- Ba2Zn2SeS3 (space group Pm): PBEsol crystallographic density Dx 3.853 g cm⁻³, mean distance to the closest neighbouring atom 2.554 angstrom, a-axis lattice constant 6.931 angstrom, lattice constant b 5.179 angstrom, lattice parameter c 6.978 angstrom, β angle of the conventional unit cell 92.92 deg
- (110)-oriented Mo3V surface (space group Fm-3m, cubic), thickness t = 4.4 Å: r2SCAN mean distance to the closest neighbouring atom 2.492 angstrom, film thickness t from the outermost nuclear positions 2.020 angstrom, shortest interatomic distance d_min 2.469 angstrom
- hexagonal Ga2S3 (space group P61), Br substituting for S (site 3 of 3), 1 in 18: PBEsol calculated largest Eg near the Fermi energy 1.181 eV, calculated energy gap between occupied and unoccupied states 0.000 eV; vs measured: undoped Ga2S3 (monoclinic, Cc): band gap 3.05 eV (single crystal, 300 K, thermoreflectance)
- Cs3CoH6 (space group Fm-3m), (110) surface, 6.2 Å film: HSE06 E_vac − E_VBM 3.55 eV
- PdZr2Si2 (space group P4/mbm, tetragonal), neutral native silicon interstitial (Si_i), calculated in a cell of 40 atoms: PBEsol+DMFT largest long-lived d-shell local moment in the paramagnetic state 0.019 μB, maximum equal-time d-shell moment 0.800 μB
- (311)-oriented L12 Cu3Au surface, thickness t = 6.7 Å: PET-OMAD-S (machine-learned potential) surface energy 1.69 J/m^2
- SnGeO4 (space group C2/m), neutral Ge interstitial, 36-atom cell: HSE06 calculated largest Eg near the Fermi energy 2.814 eV, calculated energy gap between occupied and unoccupied states 2.814 eV
- In4RbI5 (space group I4/m, tetragonal): PBEsol average electron effective mass 0.36 m0
- HgSn2Pb2S5 (space group Cm, monoclinic): r2SCAN+rVV10 calculated largest Eg near the Fermi energy 0.675 eV, calculated energy gap between occupied and unoccupied states 0.675 eV
- (110)-oriented Al2SiTe surface (space group I-42d, tetragonal), thickness t = 10.5 Å: mBEEF electron affinity (EA) 4.55 eV
- (11-20)-oriented Ni3Co3Ru surface (space group R3m, rhombohedral), thickness t = 5.0 Å: r2SCAN electron work function 4.37 eV
- (100)-oriented ordered Ca3Ga0.5Al0.5 surface (space group I4/mmm, tetragonal), thickness t = 13.1 Å: HISS (remark: doubtful: it includes the strain energy of another functional's geometry) surface energy 0.56 J/m^2
- RhPdCaGeP (space group C2, monoclinic): BEEF-vdW density of electronic states g(E) within roughly 0.4 eV on either side of the Fermi level 0.599 states/eV per atom, enthalpy of mixing ΔH_mix from the I4mm end members CaRh2GeP and CaPd2GeP 39.20 meV per atom
- BaYPd2Ga2 (space group P-3m1), (11-20) surface, 6.8 Å film: HISS electron work function 3.16 eV
- Al2Pt9Mg (space group P4/mmm, tetragonal): HSE06 density of electronic states g(E) within roughly 0.4 eV on either side of the Fermi level 0.515 states/eV per atom
- mitrofanovite Pt3Te4, lutetium substitutional on platinum (Lu_Pt) (next to 6 Te), 1-in-21 replacement: HSE12s density of electronic states g(E) within roughly 0.4 eV on either side of the Fermi level 0.306 states/eV per atom
- (110)-oriented CrMo surface (space group Pm-3m, cubic), thickness t = 6.3 Å: MS-PBEl density of electronic states g(E) within roughly 0.2 eV on either side of the Fermi level 1.138 states/eV per atom
- Zr12InAl3 (space group P4/mmm), neutral Al interstitial, 32-atom cell, from the pure elements: PET-OMAD-S (machine-learned potential) formation enthalpy 3.22 eV
- NaIBr2 (space group P63/mmc), Se substituting for Br, 1 in 16: BLYP calculated largest Eg near the Fermi energy 0.895 eV, calculated energy gap between occupied and unoccupied states 0.000 eV
- (001)-oriented V2TiSi6 surface (space group C222, orthorhombic), thickness t = 12.8 Å: PBEsol surface energy 2.46 J/m^2
- ZrYSb (space group I4/mmm, tetragonal), neutral zirconium monovacancy (V_Zr), calculated in a cell of 30 atoms: HSE06 density of electronic states g(E) within roughly 0.4 eV on either side of the Fermi level 0.764 states/eV per atom
- V (space group Fd-3m, cubic): PBEsol volume per atom 13.4 Å3/atom; vs measured: V (Im-3m): volume 13.85 Å³/atom (300 K, diffraction)
- (100)-oriented Fe4HfGe2 surface (space group P42/mnm, tetragonal), thickness t = 3.5 Å: r2SCAN+rVV10 (remark: doubtful: it includes the strain energy of another functional's geometry) surface energy 2.10 J/m^2
- Pb6S2Se3Te (space group P-1, triclinic), neutral selenium monovacancy (V_Se) (site 2 of 2), calculated in a cell of 36 atoms: LDA calculated largest Eg near the Fermi energy 0.249 eV, calculated energy gap between occupied and unoccupied states 0.249 eV